We ran DFT (r2SCAN) on Li3BiSiO5 in Pna21 and found that its electronic contribution to the dielectric constant from r2SCAN is 3.57.
We ran DFT (r2SCAN) on Zr3Si in P42/n and found that its volume is 20.7 A^3/atom.
When Sr3Au4Al4 in I-43m is calculated with DFT (r2SCAN), the incompressibility is 69 GPa.
Experiment gives InGaO3 (P63/mmc) a volume of 11.42 Å³/atom (diffraction). We ran r2SCAN+rVV10 on hexagonal InGaO3 in P63/mmc and found that its volume is 11.4 A^3/atom.